Q: What does PET-MAD-S 1.6 (machine-learned potential) give for As3 H4 P1 Ra4 (space group R3m, No. 160)?
A: The formation enthalpy is -0.73 eV/atom.

Task: estimate the rev-vdW-DF2 result for Au1 Bi1 Sn1 (space group F$\bar{4}$3m, No. 216).
Answer: formation enthalpy -0.03 eV/atom

Q: What does r2SCAN meta-GGA give for CsRb2BiF6 (space group R3)?
A: The formation enthalpy is -2.83 eV/atom.

Q: What does HSE06 hybrid DFT give for Mg3 S4 Zn1 (space group I$\bar{4}$2m, No. 121) (remark: doubtful: it includes the strain energy of another functional's geometry)?
A: The formation enthalpy is -1.39 eV/atom.

Task: estimate the HSE06 hybrid DFT result for Cr3 N2 (space group R$\bar{3}$m, No. 166) (remark: doubtful).
Answer: formation enthalpy -0.25 eV/atom

Q: What does MS-PBEl give for Al4 Cu1 Ir2 Pt1 (space group P4mm, No. 99) (remark: doubtful: it includes the strain energy of another functional's geometry)?
A: The formation enthalpy is -0.82 eV/atom.

As measured, La2O2S (P-3m1) has a formation enthalpy of -1724 kJ/mol (powder, average of compiled experimental values).
Q: What does r2SCAN meta-GGA give for lanthanum oxysulfide (La$_2$O$_2$S) (space group Pnnm, No. 58)?
A: The formation enthalpy is -3.39 eV/atom.

Task: estimate the r2SCAN+D3(BJ)-ATM result for Ir1 La6 O12 (space group R$\bar{3}$, No. 148).
Answer: formation enthalpy -3.16 eV/atom

Task: estimate the r2SCAN meta-GGA result for Ge1 Li2 Mg1 Se4 (space group I$\bar{4}$, No. 82).
Answer: formation enthalpy -1.06 eV/atom

Q: What does DFT (PBEsol) give for Cr1 Na2 Te4 Ti1 (space group P2/m, No. 10)?
A: The formation enthalpy is -0.60 eV/atom.

Task: estimate the DFT-LDA result for In6TeS5 (space group Cm) (remark: doubtful: it includes the strain energy of another functional's geometry).
Answer: formation enthalpy -0.52 eV/atom

Q: What does HSE06 hybrid DFT give for Ag3 K1 Na2 P1 Sb1 (space group R3m, No. 160)?
A: The formation enthalpy is -0.35 eV/atom.

Task: estimate the DFT (PBEsol) result for Al1 La2 N1 Y1 (space group P4/mmm, No. 123).
Answer: formation enthalpy -0.85 eV/atom

Q: What does DFT (PBEsol) give for Hf2 Nb5 S12 V1 (space group P1, No. 1)?
A: The formation enthalpy is -1.16 eV/atom.

Q: What does r2SCAN meta-GGA give for Ca1 Lu2 S3 (space group P$\bar{3}$m1, No. 164)?
A: The formation enthalpy is -2.23 eV/atom.

Q: What does r2SCAN meta-GGA give for Al2 Mg1 Zn2 (space group I4/mmm, No. 139)?
A: The formation enthalpy is -0.02 eV/atom.

In the lab, TiAl (P4/mmm) shows a formation enthalpy of -72.7 kJ/mol, or -0.377 eV per atom.
Q: What does rSCAN give for L10 titanium aluminide (remark: doubtful: it includes the strain energy of another functional's geometry)?
A: The formation enthalpy is -0.46 eV/atom.

Q: What does MACE-MPA-0 (machine-learned potential) give for Au3 Hf2 Li1 (space group P4mm, No. 99)?
A: The formation enthalpy is -0.43 eV/atom.

Task: estimate the HSE06 hybrid DFT result for Sc1 Ta5 (space group Cmmm, No. 65) (remark: doubtful: it includes the strain energy of another functional's geometry).
Answer: formation enthalpy 0.14 eV/atom

Task: estimate the r2SCAN+rVV10 result for Ca3 O5 Pb1 (space group P$\bar{4}$3m, No. 215).
Answer: formation enthalpy -2.28 eV/atom

Q: What does OFR2 give for Ca2MgPAs (space group Cmc21)?
A: The formation enthalpy is -1.15 eV/atom.

Q: What does rVV10 give for S2 Sc2 Te1 (space group R3m, No. 160)?
A: The formation enthalpy is -1.71 eV/atom.

Experimentally, ZnTe (zincblende (B3), F-43m) has a formation enthalpy of -120 kJ/mol (298 K).
Task: estimate the MACE-MPA-0 (machine-learned potential) result for zinc telluride (ZnTe) (space group I4/m, No. 87).
Answer: formation enthalpy -0.38 eV/atom

Q: What does HSE06 hybrid DFT give for As3 Ga2 In2 N1 (space group Cm, No. 8)?
A: The formation enthalpy is -0.22 eV/atom.

Task: estimate the DFT (PBEsol) result for Mg2PbSnSe4 (space group Pmm2).
Answer: formation enthalpy -0.83 eV/atom

Q: What does vdW-DF-C09 give for Nb2 Se3 Te1 (space group P3m1, No. 156) (remark: doubtful: it includes the strain energy of another functional's geometry)?
A: The formation enthalpy is -0.76 eV/atom.

When Ag3PO4 (P-43n) is measured, the formation enthalpy is -1005 kJ/mol (298 K).
Task: estimate the MACE-MPA-0 (machine-learned potential) result for silver orthophosphate (Ag$_3$PO$_4$) (space group R3c, No. 161).
Answer: formation enthalpy -1.21 eV/atom

Task: estimate the rev-vdW-DF2 result for Ru1 Si1 Y2 (space group Amm2, No. 38).
Answer: formation enthalpy -0.63 eV/atom

Task: estimate the r2SCAN meta-GGA result for Al1 Au1 S2 (space group P6$_3$/mmc, No. 194).
Answer: formation enthalpy -0.88 eV/atom

Q: What does HSE06 hybrid DFT give for ZrMoN2 (space group Amm2) (remark: doubtful: it includes the strain energy of another functional's geometry)?
A: The formation enthalpy is -0.99 eV/atom.

Task: estimate the optB86b-vdW result for Pd1 Pt1 Sc1 Sn1 (space group F$\bar{4}$3m, No. 216).
Answer: formation enthalpy -0.94 eV/atom

Task: estimate the MACE-MPA-0 (machine-learned potential) result for Rh5 Ta1 (space group Cmmm, No. 65).
Answer: formation enthalpy -0.37 eV/atom